{"formula": "orthorhombic Cu2HgSiS2Se2", "sg": "Fmm2, orthorhombic", "xc": "PET-OMAD-S (machine-learned potential)", "compression modulus [GPa]": 72}
{"formula": "hexagonal Mn3Ge", "sg": "P63/mmc, hexagonal", "experiment": "ordered moment 2 μB (hexagonal, for Mn, neutron diffraction)", "xc": "GGA-PBEsol", "density of states N(E) averaged over approximately EF ± 0.4 eV [states/eV per atom]": 1.229, "spin polarization ratio near the Fermi energy [%]": 40.01, "largest atomic spin magnetic moment [Bohr magnetons]": 1.463}
{"formula": "trigonal InSnVBr6", "sg": "P312, trigonal", "case": "S_Br, 1 in 18", "xc": "r²SCAN", "cell parameter a [Å]": 7.099, "lattice parameter c [Å]": 6.715, "avg. dopant–NN distance [Å]": 2.190, "relative variation of the volume per atom [%]": -2.826}
{"formula": "orthorhombic Zn2NBr", "sg": "Pna21, orthorhombic", "case": "(100)-oriented surface, 12.4 Å film", "experiment": "bulk Zn2NBr (Pna21): band gap 3.28 eV", "xc": "HSE", "calculated Eg^dir [eV]": 2.791}
{"formula": "Hf3Ti3C2N4", "sg": "P3m1", "case": "Nb substituting for Hf (site 2 of 3), 1 in 12", "xc": "r2SCAN+SOC", "density of states N(E) averaged over approximately EF ± 0.4 eV [states/eV per atom]": 0.304}
{"formula": "Sn3S2Se4", "case": "sheet", "xc": "WC", "conduction-band effective mass [m0]": 0.32}
{"formula": "tetragonal InAl2NP2", "sg": "I-4m2, tetragonal", "case": "O_N, 1 in 5", "xc": "r²SCAN", "cell parameter a [Å]": 3.744, "lattice parameter c [Å]": 15.36, "average distance from the impurity site to the 4 nearest atoms [Å]": 2.133, "relative variation of the volume per atom [%]": 0.668}
{"formula": "triclinic YZrSe3", "sg": "P-1, triclinic", "case": "neutral V_Y, 30-atom cell, from the pure elements", "xc": "GGA-PBEsol", "E_f [eV]": 3.64}
{"formula": "rhombohedral GaP", "sg": "R-3m, rhombohedral", "case": "(0001)-oriented surface, 6.4 Å film", "experiment": "GaP (zinc-blende, F-43m): surface energy 1.9 J/m² ((110) face)", "xc": "r²SCAN", "surface energy per unit area [J m-2]": 0.89}
{"formula": "tetragonal Rb3MgH5", "sg": "I4/mcm, tetragonal", "case": "Sb_Mg, 1 in 4", "xc": "WC", "remark": "doubtful: it includes the strain energy of another functional's geometry", "substitution energy [eV]": 2.52}
{"formula": "rhombohedral In3GaAsSb3", "sg": "R3m, rhombohedral", "case": "(11-20)-oriented surface, 8.9 Å film", "xc": "GGA-PBEsol", "surface energy per unit area [J m-2]": 0.44}
{"formula": "rhombohedral Sn2HfSiO6", "sg": "R3, rhombohedral", "xc": "optB88-vdW", "remark": "doubtful: it includes the strain energy of another functional's geometry", "formation energy per atom [eV per atom]": -2.44}